{"formula": "hexagonal TaVGe (tantalum vanadium germanide)", "sg": "P-62m", "xc": "DFT (PBEsol)", "lowest optical phonon at the zone centre (negative if imaginary) [cm⁻¹]": 95.29}
{"formula": "ZrRuSe", "sg": "F-43m", "xc": "SCAN+rVV10", "energy of formation [eV per atom]": -0.8}
{"formula": "SrPd2Au", "sg": "R-3m", "xc": "r2SCAN meta-GGA", "density [g/cm³]": 9.050, "mean distance to the nearest neighbour [Å]": 2.747, "lattice constant a [Å]": 4.617, "lattice constant c [Å]": 14.83, "mean distance from the Sr site to its 2 nearest neighbours [Å]": 2.894}
{"formula": "Be5Hf", "sg": "P6/mmm", "xc": "HSE06 hybrid DFT", "density of states within about 0.2 eV of the Fermi level [states/eV per atom]": 0.188}
{"formula": "trigonal Sc2CuGa3 intermetallic", "sg": "P3m1", "case": "constrained to the Sc2AuGa3 lattice", "xc": "r2SCAN+SOC", "density of states within about 0.2 eV of the Fermi level [states/eV per atom]": 0.200}
{"formula": "monoclinic CdCl3 (cadmium chloride)", "sg": "C2", "xc": "DFT (PBEsol)", "density [g/cm³]": 2.818, "mean distance to the nearest neighbour [Å]": 2.392, "lattice constant a [Å]": 11.84, "lattice constant b [Å]": 6.094, "lattice constant c [Å]": 8.701, "β of the conventional cell [°]": 124.8}
{"formula": "Y6BiO12", "sg": "R-3", "case": "-4.5% biaxial strain in the (11-20) plane", "xc": "DFT (PBEsol)", "volume [Å³ per atom]": 13}
{"formula": "monoclinic Nb2Re3 intermetallic", "sg": "C2/m", "xc": "DFT (PBEsol)", "lowest optical phonon at the zone centre (negative if imaginary) [cm⁻¹]": 104.7}
{"formula": "tetragonal Li2AcBS4", "sg": "I-42m", "xc": "r2SCAN meta-GGA", "mean electronic relative permittivity": 5.242, "long-wavelength refractive index (mean over directions)": 2.289, "birefringence (extraordinary less ordinary index)": 0.046}
{"formula": "hexagonal SbSeCl", "sg": "P63mc", "xc": "r2SCAN+D3(BJ)", "volume [Å³ per atom]": 28}
{"formula": "tetragonal GeSi2", "sg": "I41/amd", "case": "+2.4% biaxial strain parallel to (001)", "xc": "HSEsol", "calculated band gap [eV]": 0.6}
{"formula": "K3ClBr2", "sg": "P-3m1", "xc": "DD-RSH-CAM", "calculated smallest direct gap [eV]": 7.960}
{"formula": "Ag2CuSbS4", "sg": "I-42m", "xc": "DFT (PBEsol)", "volume [Å³ per atom]": 22}
{"formula": "MgMoO4", "sg": "Cmcm", "experiment": "MgMoO4 (C2/m): refractive index = 1.84 (powder, at 589 nm, greatest principal value, grain immersion in white light)", "xc": "DFT (PBEsol)", "long-wavelength refractive index (mean over directions)": 1.843}
{"formula": "trigonal ordered NbSe1.75S0.25", "sg": "P3m1", "xc": "r2SCAN+D3(BJ)", "volume [Å³ per atom]": 22}
{"formula": "CrSbF6", "sg": "R-3", "xc": "TM", "mean electron mass [electron masses]": 1.10}
{"formula": "tetragonal LaRu2Sb2 (lanthanum ruthenium antimonide)", "sg": "I4/mmm", "xc": "HSE06 hybrid DFT", "lowest optical phonon at the zone centre (negative if imaginary) [cm⁻¹]": 91.30}
{"formula": "trigonal Sn6STe5", "sg": "P-3m1", "case": "-4.5% biaxial strain parallel to (10-10)", "xc": "DFT-LDA", "volume [Å³ per atom]": 28}
{"formula": "HfGe2", "sg": "P6222", "xc": "r2SCAN-L", "density of states within about 0.2 eV of the Fermi level [states/eV per atom]": 0.367}
{"formula": "Cu4ZrS4", "sg": "I-42m", "xc": "MACE-MPA-0 (machine-learned potential)", "lowest optical phonon at the zone centre (negative if imaginary) [cm⁻¹]": 73.10}
{"formula": "In2Ga2P3Sb", "sg": "R3m", "xc": "PET-OMAD-S (machine-learned potential)", "volume [Å³ per atom]": 25}
{"formula": "Ag2CuAl3", "sg": "P3m1", "xc": "HSE06 hybrid DFT", "calculated band gap [eV]": 0.0}
{"formula": "tetragonal CaZrSb (calcium zirconium antimonide)", "sg": "P4/nmm", "xc": "HSE06 hybrid DFT", "density of states within about 0.2 eV of the Fermi level [states/eV per atom]": 0.240}
{"formula": "tetragonal BeMgZn2Te4 (beryllium magnesium zinc telluride)", "sg": "P-42m", "xc": "r2SCAN meta-GGA", "calculated band gap [eV]": 2.2}